Calculated properties

ordered In₀.₂₅Ga₀.₂₅Al₀.₅N (space group P-42m)
functional: DFT (r2SCAN)
remark: doubtful: it includes the strain energy of another functional's geometry
formation energy from the elements: -0.91 eV per atom

ordered Mg₀.₅Zn₀.₅O (space group P3m1)
functional: rigid-ion Morse (force field)
average volume per atom: 11.8 Å3/atom

Nb₃ReS₄Se₄ (space group P3m1), (0001) biaxial strain, ε = -1%
functional: PBE+D3(BJ)
average volume per atom: 19.1 Å3/atom

Co (space group Fm-3m)
functional: DFT-PBE
D(E) averaged from about 0.2 eV below to about 0.2 eV above E_F: 1.121 states/eV per atom
mean carrier speed at the Fermi energy: 3.804 10⁵ m/s
spin polarization P close to the Fermi level: -73.38 %
largest local spin magnetic moment μ_spin: 1.666 μB
lab value: Co (cubic close-packed (fcc), nanocrystalline, Fm-3m): ordered moment 1.8 μB (film, 21.6 nm, for Co, 300 K, SQUID magnetometry)

technetium dioxide (space group P4₂/mnm)
functional: MACE-MPA-0 (machine-learned potential)
relative total energy (P21/c phase taken as zero): 15.81 meV/atom

inverse perovskite lithium barium fluoride, sheared by +4.5% between the [110] and [001] axes
functional: MACE-MPA-0+D3(BJ) (machine-learned potential)
remark: without LO-TO splitting
highest phonon wavenumber at q = 0 (without LO–TO splitting): 385 cm-1

ordered Hg₀.₅Zn₀.₅S (space group R3m)
functional: DFT-PBEsol
conduction-band effective mass: 0.06 m_0

titanium dioxide (space group P4₂/nmc), external pressure of 4 GPa
functional: DFT-PBE
average volume per atom: 9.9 Å3/atom
lab value: TiO2 (P42/mnm) at ambient pressure: volume 10.38 Å³/atom (diffraction)

Cs₂LiGaCl₆ (space group Fm-3m)
functional: DFT-PBEsol
Hill shear modulus: 13.57 GPa
E_VRH: 34.59 GPa
C11: 37.55 GPa
C12: 19.59 GPa
C44: 17.89 GPa

PdAuPb₄ (space group I422)
functional: DFT-PBE
average volume per atom: 25.6 Å3/atom

CuAu-ordered GaAlAs2 (space group P-4m2)
functional: DFT-PBE
remark: doubtful
ε(0): 14.1

W₂MoReS₈ (space group Pm)
functional: DFT (LDA)
average volume per atom: 17.2 Å3/atom

Sr2TiSnO6 (space group I4/m), +1.6% uniaxial strain along [100]
functional: DFT-PBEsol
strain energy: 2.201 meV/atom
σ_uniaxial (tensile > 0): 3.536 GPa

ZrWS₈ (space group P422)
functional: PET-OMat-S (machine-learned potential)
C44: 41.07 GPa

Y₂Co₅Si₄ (space group Cmce)
functional: DFT-PBE
largest local spin magnetic moment μ_spin: 0.000 μB

zirconium diselenide (space group P6₃/mmc)
functional: SCAN
remark: doubtful: it includes the strain energy of another functional's geometry
formation energy from the elements: -1.38 eV per atom

Gd₂Os₃Ga₈Al₂ (space group P4/mbm)
functional: PBE+U
largest local spin magnetic moment μ_spin: 6.900 μB

VTaC2 (space group R-3m), +3% biaxial strain in the (10-10) plane
functional: SCAN
D(E) averaged from about 0.2 eV below to about 0.2 eV above E_F: 0.433 states/eV per atom
mean carrier speed at the Fermi energy: 4.665 10⁵ m/s

TaNb₂N₃ (space group Cm)
functional: DFT-PBE
average volume per atom: 10.9 Å3/atom

WGe2 (space group I4/mmm), +1% biaxial strain in the (100) plane, other dimensions held
functional: CHGNet 0.3.0 (machine-learned potential)
remark: without LO-TO splitting
highest phonon wavenumber at q = 0 (without LO–TO splitting): 198 cm-1

PbSiCS (space group R3m), external pressure of 2 GPa
functional: DFT-PBE
remark: doubtful
m_h* (harmonic average over directions): 0.815 m_0

Pd2Ni6Ge7Si (space group Pm), +1% biaxial strain in the (001) plane, other dimensions held
functional: DFT (r2SCAN)
mean nearest-neighbour distance: 2.362 Å
distance from nickel to the closest atom in its first coordination shell: 2.242 Å
d_max from Ni to its first coordination shell: 2.928 Å

ordered MgS₀.₅Se₀.₅ (space group P3m1)
functional: DFT-PBEsol
conduction-band effective mass: 0.22 m_0

L12-ordered CuAu₃
functional: DFT-PBE
average volume per atom: 16.7 Å3/atom
lab value: volume 15.58 Å³/atom (diffraction)

SrBi2Ta2O9 (space group I4/mmm), at 4 GPa
functional: DFT (r2SCAN)
relative volume change: -2.899 %

ordered GaTe₀.₂₅Se₀.₅S₀.₂₅ (space group P3m1)
functional: HSE06@PBE
computed band gap E_g: 1.26 eV

NbMo7N8 (space group P3m1), -1% uniaxial strain along [0001]
functional: SevenNet-l3i5 (machine-learned potential)
average volume per atom: 10.4 Å3/atom

ordered ZnS₀.₅Se₀.₅ (space group P3m1)
functional: DFT-PBE
formation energy from the elements: -0.74 eV per atom

ZrMn4Al8 (space group I4/mmm)
functional: DFT-PBE
net magnetic moment μ: 0.00 μB per atom

Al₃P₂As (space group P3m1), uniaxial strain ∥ [0001]: +1%
functional: GW (G0W0 from PBE)
computed direct gap E_g,dir: 2.687 eV

ordered Mg₀.₇₅Zn₀.₂₅O (space group C2/m), (001) biaxial strain, ε = +1%
functional: rigid-ion Morse (force field)
strain energy: 1.929 meV/atom
average of the two in-plane principal stresses (tension taken as positive): 3.223 GPa

GeIn₂S₂Te₂ (space group I-4m2)
functional: DFT-PBEsol
D(E) averaged from about 0.2 eV below to about 0.2 eV above E_F: 0.310 states/eV per atom